First-principles data

ReW₂NbSe₈ (space group No. 44), neutral selenium vacancy (V_Se) (site 2 of 4), 24-atom simulation cell
functional: r²SCAN+D3(BJ)
average outward displacement of the defect's nearest neighbors: -0.058 Å
maximum displacement of a host atom from its unrelaxed position: 0.081 Å

ZrNbO4F (space group P2221), La substituting for Zr, 1 in 4
functional: MACE-MPA-0 (machine-learned potential)
ΔE_sub: 0.35 eV

Mg₂SeTe(110) (space group No. 122), 8.8 Å slab
functional: optB86b-vdW
remark: doubtful: it includes the strain energy of another functional's geometry
E_surf: 0.52 J m⁻²

GaCu₂Y₂(010) (space group No. 15), 8.1 Å slab
functional: DFT (r2SCAN)
work function φ: 3.39 eV

Al₆Ni₃Co₂Ru(100) (space group No. 10), 6.0 Å slab
functional: hybrid DFT (HSE06)
remark: doubtful
work function φ: 4.48 eV

Cu₆Ni₃Co (space group No. 5)
functional: hybrid DFT (HSE06)
remark: doubtful: it includes the strain energy of another functional's geometry
ΔH_mix relative to Co₂Cu₃ (Immm) and Ni₂Cu₃ (Immm): -10.80 meV atom⁻¹

SrPdZnGa2 (space group I-4m2)
functional: PBEsol+DMFT
largest long-lived d-shell local moment in the paramagnetic state: 0.016 μB
largest unscreened (instantaneous) d-shell local moment: 0.653 μB

Cr₅BSi₃ (space group No. 193), titanium dopant on a chromium site (Ti_Cr) (8-fold site), substituted fraction x = 1/20
functional: DFT (r2SCAN)
remark: doubtful
total spin magnetic moment of the cell: 18.78 μB

Hg₆CdBeSe₈ (space group No. 111), neutral selenium vacancy (V_Se) (next to 1 Cd and 3 Hg), 32-atom supercell, referenced to the pure elements
functional: DFT (PBEsol)
formation energy E_f: 1.78 eV

CaKAs (space group No. 129), neutral arsenic vacancy (V_As), 24-atom simulation cell
functional: DFT (r2SCAN)
total spin magnetic moment of the cell: 1 μB
largest local magnetic moment (spin contribution): 0.037 μB

Ti2Pd2Ag, (100) film, about 15 Å thick (on the ordered crystal's own axes)
functional: DFT (PBEsol)
lattice parameter along the a axis: 2.888 Å
b lattice parameter: 7.424 Å
mean NN distance: 2.636 Å
thickness excluding van der Waals radii: 13.30 Å

K3PtH5 (space group P4/mbm), Fe substituting for Pt, 1 in 4
functional: DFT (LDA)
theoretical energy of the lowest unoccupied state relative to the highest occupied state: 0.245 eV

PtWNb₆(100) (space group No. 139), 11.4 Å slab
functional: DFT (r2SCAN)
average DOS within approximately ±0.2 eV of the Fermi level: 0.919 states/eV per atom

PtNi3Cu2Al4 (space group P3m1), Cd substituting for Al (next to 3 Al, 2 Ni and 3 Pt), 1 in 16
functional: rMS-RPBEl
remark: doubtful: it includes the strain energy of another functional's geometry
ΔE_sub: 1.62 eV

KCsTe₃ (space group No. 36)
functional: vdW-DF-cx
remark: doubtful
CBM effective mass: 0.67 m_e

ilmenite-type SnZnO₃
functional: DD-RSH-CAM
theoretical width of the largest electronic gap close to EF: 4.791 eV
theoretical energy of the lowest unoccupied state relative to the highest occupied state: 4.791 eV
experiment: optical gap = 3.7 eV (at an unstated temperature, by optical absorption)